Crystal & Space group & Case & Method & Result & measured \\
\hline
KCO$_{2}$ & Pbam, No. 55 & - & GGA-PBE & mean atomic volume 15 Å3/atom & volume = 14.35 Å³/atom (diffraction) \\
α-BeCl$_{2}$ & Ibam, No. 72 & - & r2SCAN+D3(BJ) & mean atomic volume 22 Å3/atom & volume = 22.58 Å³/atom (diffraction) \\
La-123 (Ba$_{2}$LaCu$_{3}$O$_{7}$) & - & - & GGA-PBEsol & mean atomic volume 14 Å3/atom & - \\
Hf$_{3}$CoPd$_{2}$Ge$_{3}$ & Amm2, No. 38 & strained +1.5% in shear between [010] and [100] & GGA-PBE & near-Fermi-level density of states (DOS, window half-width ≈ 0.2 eV) 0.590 states/eV per atom; total energy per atom referenced to zero strain 1.043 meV per atom; stress in shear 1.348 GPa & - \\
TaNbSe5 & I4mm & - & GGA-PBEsol & unit-cell parameter a 6.766 Å; c-axis lattice parameter 11.90 Å; calculated density 4.077 g cm⁻³; mean nearest-neighbour distance 2.426 Å & - \\
TaMoS$_{2}$Se$_{2}$ & P$\bar{6}$m2, No. 187 & +3% strain along [1$\bar{1}$00], no Poisson relaxation & PBE+D3(BJ) & near-Fermi-level density of states (DOS, window half-width ≈ 0.2 eV) 0.450 states/eV per atom; total energy per atom referenced to zero strain 9.658 meV per atom; uniaxial stress σ (positive in tension) 5.303 GPa & - \\
B1 HgTe & - & - & PET-OMat-S (machine-learned potential) & mean atomic volume 29 Å3/atom & HgTe (F-43m): volume = 34.01 Å³/atom (diffraction) \\
Fe$_{2}$Co$_{2}$PtNi & P4mm, No. 99 & under biaxial strain of -1.2% in the (001) plane & MACE-MPA-0 (machine-learned potential) & total energy per atom referenced to zero strain 1.169 meV per atom; ⟨σ$_{∥}$⟩ (tension positive) -1.247 GPa & - \\